First-principles data

Task: estimate the BLYP result for rutile-type MnF2.
Answer: highest Γ-point phonon frequency including LO-TO splitting 440 cm-1

Task: estimate the r²SCAN+rVV10 result for β-LiGaO2.
Answer: length of lattice vector a 5.379 Å, unit-cell parameter b 6.324 Å and lattice parameter c 4.986 Å
As measured, it has a = 5.406, c = 5.013 Å (on the paper's own axes).

Q: What does AM05 give for chalcopyrite CuGaS2 in I-42d, #122?
A: The V/N is 18.4 Å³ per atom.
When it is measured, the volume is 18.72 Å³/atom (diffraction).

Task: estimate the revPBE+D3 result for cubic MnV2O4 (remark: D3 may have made this false).
Answer: length of lattice vector a 8.408 Å
Experiment gives MnV2O4 (Fd-3m) a = 8.51 Å (spinel).

Task: estimate the r²SCAN result for cubic BAs in F-43m, #216.
Answer: V/N 13.7 Å³ per atom
Experiment gives it a volume of 13.63 Å³/atom (diffraction).

Task: estimate the r²SCAN result for B3 BeTe.
Answer: C33 101 GPa, C44 52.3 GPa and C66 52.3 GPa

Task: estimate the MS2 result for quartz-type GaAsO4.
Answer: aggregate shear modulus 23.3 GPa, isotropic modulus of elasticity E 57.6 GPa, polycrystalline Poisson's ratio ν 0.234, C11 54.8 GPa, C12 18.1 GPa and C13 23.5 GPa
In the lab, it shows a C11 of 59.3 GPa (by Brillouin spectroscopy, on a single crystal) and a C12 of 21.1 GPa (single crystal, Brillouin spectroscopy).

Q: What does r²SCAN+D4 give for antifluorite Li2O?
A: The length of lattice vector a is 4.560 Å.
Measurements on Li2O (Fm-3m) find a = 4.611 Å (anti-fluorite, 298 K).

Task: estimate the optB86b-vdW result for orthorhombic cesium cadmium gold sulfide CsCdAuS2 in Cmme, #67.
Answer: V/N 27.8 Å³ per atom
Experiment gives it a volume of 27.93 Å³/atom (diffraction).

Task: estimate the PBE0 result for rhombohedral SbI3 in R-3, #148.
Answer: V/N 50.4 Å³ per atom
Measurements on it find a volume of 42.20 Å³/atom (diffraction).

Q: What does revPBE give for alpha-VIr in Cmmm?
A: The V spin moment is 0.00 μB.

Q: What does r²SCAN with independent particles and HSE06's gap, where absorption reaches 1 per μm give for chrysoberyl (BeAl2O4) (on the r2SCAN structure)?
A: The calculated optical bandgap is 8.37 eV.
Experiment gives BeAl2O4 (Pnma) a band gap of 9.0 eV (chrysoberyl, single crystal).

Task: estimate the HSEsol result for hexagonal Ba1 O9 Si3 Ti1 in P-6c2, #188.
Answer: V/N 13.1 Å³ per atom
When it is measured, the volume is 13.31 Å³/atom (diffraction).

Q: What does HSE give for weissbergite (TlSbS2)?
A: The ΔE_f is -0.36 eV atom⁻¹.

Q: What does GGA-PBE give for hexagonal sodium oxide Na2O2 in P-62m, #189?
A: The length of lattice vector a is 6.277 Å and the lattice parameter c is 4.508 Å.
In experiments on it, a = 6.208, c = 4.46 Å (diffraction).

Task: estimate the r²SCAN result for monoclinic lithium vanadium oxide LiV3O8 in P21/m, #11.
Answer: ΔE_f -2.50 eV atom⁻¹

Q: What does vdW-DF-cx give for berthierite (FeSb2S4) in Pnma, #62?
A: The V/N is 19.2 Å³ per atom.
As measured, it has a volume of 21.77 Å³/atom (diffraction).

Task: estimate the MS2 result for K3SmAs2S8 in C2/c.
Answer: V/N 28.3 Å³ per atom
As measured, it has a volume of 27.49 Å³/atom (220 K, diffraction).

Task: estimate the RPBE result for spinel Yb2CdS4.
Answer: V/N 26.1 Å³ per atom
Measurements on Yb2CdS4 (Fd-3m) find a volume of 24.24 Å³/atom (diffraction).

Task: estimate the HSEsol result for CdP4 in P21/c.
Answer: calculated band gap 0.81 eV
Measurements on it find a band gap of 0.91 eV.

Task: estimate the HSE result for monoclinic rubidium indium sulfide RbInS2 in C2/c, #15.
Answer: V/N 30.5 Å³ per atom
In the lab, RbInS2 (C2/c) shows a volume of 29.33 Å³/atom (diffraction).

Q: What does DFT-LDA give for A15 Nb3Ge in Pm-3n?
A: The speed of sound for longitudinal waves is 5.70 km/s, the shear sound velocity is 2.81 km/s and the Debye temperature θ_D is 370 K.
As measured, Nb3Ge (Pm-3n) has a longitudinal speed of sound of 5.78 km/s (300 K), a transverse speed of sound of 2.9 km/s (300 K) and a Debye temperature of 302 K (calorimetric, low-temperature specific heat).

Task: estimate the rVV10 result for cubic NaClO3.
Answer: aggregate shear modulus 16.5 GPa, isotropic modulus of elasticity E 42.4 GPa, polycrystalline Poisson's ratio ν 0.288, C11 63.0 GPa, C12 18.6 GPa and C13 18.6 GPa
In experiments on NaClO3 (P213), the shear modulus is 13.8 GPa (cubic, 298 K, Hill average of single-crystal constants, ultrasonic pulse), the Poisson's ratio is 0.277 (cubic, 298 K, Hill average of single-crystal constants, resonance), the C11 is 49 GPa (single crystal, diffuse X-ray scattering) and the C12 is 13.9 GPa (single crystal, 299 K).

Task: estimate the rev-vdW-DF2 result for cubic NbC.
Answer: C33 688 GPa, C44 171 GPa and C66 171 GPa
In the lab, it shows a C44 of 150 GPa (rock salt, single crystal).

Q: What does HSEsol give for orthoferrite YFeO3 (remark: the highest polar mode's)?
A: The Γ-point TO mode frequency is 567 cm-1.

Task: estimate the revPBE+D3 result for Nb2SnC MAX phase.
Answer: length of lattice vector a 3.204 Å and lattice parameter c 13.732 Å
In the lab, Nb2SnC (P63/mmc) shows a = 3.24, c = 13.8 Å (MAX phase).

Task: estimate the rVV10 result for orthorhombic barium yttrium indium selenide Ba2YInSe5 in Cmc21, #36.
Answer: ΔE_f -1.66 eV atom⁻¹

Task: estimate the r²SCAN+rVV10 result for rock-salt LiCl.
Answer: bulk modulus 37 GPa
Experiment gives it a bulk modulus of 29.9 GPa (ultrasonic).

Task: estimate the PBE0 result for tetragonal Cd1 Mo1 O6 Te1 in P-421m, #113.
Answer: V/N 14.5 Å³ per atom
Experimentally, it has a volume of 14.07 Å³/atom (293 K, diffraction).

Q: What does HSEsol give for orthorhombic Ru2Si3?
A: The V/N is 13.3 Å³ per atom.
In the lab, Ru2Si3 (Pbcn) shows a volume of 13.45 Å³/atom (diffraction).

Task: estimate the r²SCAN0 result for chalcopyrite ZnSnSb2.
Answer: length of lattice vector a 6.283 Å and lattice parameter c 12.592 Å
Experiment gives it a = 6.28, c = 12.56 Å (chalcopyrite).

Task: estimate the DFT-LDA result for calcite (CaCO3).
Answer: V/N 11.6 Å³ per atom
Experimentally, it has a volume of 12.20 Å³/atom (diffraction).